First-principles data

| compound | symmetry | case | theory | remark | result | experiment |
|---|---|---|---|---|---|---|
| monoclinic Mg2GaAl2 | #10 | (100)-oriented surface, 13.0 Å thick | vdW-DF | - | electron work function 3.4 eV | - |
| orthorhombic HfSn2GeO8 | #65 | neutral v_Sn center, 24-atom host supercell | HISS | doubtful | calculated largest spacing between adjacent energy levels near the Fermi level 2.042 eV | - |
| orthorhombic TiMn7In | #44 | - | MACE-MPA-0 (machine-learned potential) | doubtful: it relaxed to a cell whose proportions differ from the given one's by over 8% | E_f 0.0 eV per atom | - |
| Ti | P6/mmm | Sr substituting for Ti (11-fold site), 1 in 36 | DFT (r2SCAN) | - | unit-cell parameter a 4.598 Å; cell parameter along the c axis 2.851 Å; doped-site bond distance d_avg, averaged over the 11 nearest neighbours 2.987 Å; relative variation of the volume per atom 2.285 % | - |
| monoclinic CsClF2 | #12 | Br_Cl center, 1/8 substitution | DFT (r2SCAN) | - | energy of substitution -0.4 eV | - |
| EuPtGe3 | I4mm | (100) surface, 8.9 Å film | optPBE-vdW | - | net spin moment 1.4 Bohr magnetons per atom | - |
| cubic antiperovskite Ca3GeO | Pm-3m | - | hybrid DFT (HSE06) | - | unit-cell parameter a 4.717 Å | a = 4.728 Å (diffraction) |
| orthorhombic Cs2TlSb | #44 | (100)-oriented surface, 9.2 Å thick | DFT (r2SCAN) | - | E_vac − E_CBM 1.0 eV | - |
| ZrNb2WN4 | P3m1 | Hf substituting for Nb (site 1 of 2), 1 in 8 | DFT (r2SCAN) | - | energy of substitution -1.1 eV | - |
| rhombohedral Fe6CoNi | #166 | neutral Co_Fe center (next to 8 Fe), 32-atom host supercell | r2SCAN+rVV10 | - | D(E) averaged from about 0.4 eV below to about 0.4 eV above EF 0.495 states/eV per atom; spin polarization around the Fermi energy -42.39 %; total spin moment per cell 76.26 μ_B; maximum local spin moment 3.028 μ_B | - |
| monoclinic In2Al | #15 | (001)-oriented surface, 13.3 Å thick | PBEsol+D3(BJ) | - | electron work function 4.0 eV | - |
| tetragonal LuPt2Si2 | #129 | neutral v_Pt center (5-fold site), 30-atom supercell, elemental reference states | DFT-PBEsol | - | energy of formation 2.9 eV | - |
| tetragonal Ti2Ir2Au | #127 | - | HISS | - | D(E) averaged from about 0.4 eV below to about 0.4 eV above EF 0.405 states/eV per atom | - |
| tetragonal CoPdNi2 | #123 | (110)-oriented surface, 3.6 Å thick | DFT-PBEsol | - | electron work function 5.0 eV | - |
| tetragonal AgCuHgGeSe4 | #82 | - | hybrid DFT (HSE06) | - | calculated largest spacing between adjacent energy levels near the Fermi level 0.426 eV; calculated energy gap between occupied and unoccupied states 0.426 eV | - |
| BaAl2S4 | I422 | (100) surface, 15.3 Å film | PBEsol+D3(BJ) | - | E_vac − E_CBM 2.8 eV | - |